Simulation summary

DFT-PBEsol run on KMgTlSiTe4 (space group I222), Se substituting for Te, 1 in 16 finished: computed widest gap near the Fermi level = 1.468 eV, computed gap between filled and empty levels = 1.468 eV
DFT-PBEsol run on orthorhombic CdZn3Se4 (space group No. 25), V_Se× defect (next to 1 Cd and 3 Zn), 32-atom cell finished: computed widest gap near the Fermi level = 1.482 eV, computed gap between filled and empty levels = 1.482 eV; vs lab value: CdZn3Se4 (alloy, F-43m): band gap = 2.46 eV (film, 15 K, photoluminescence)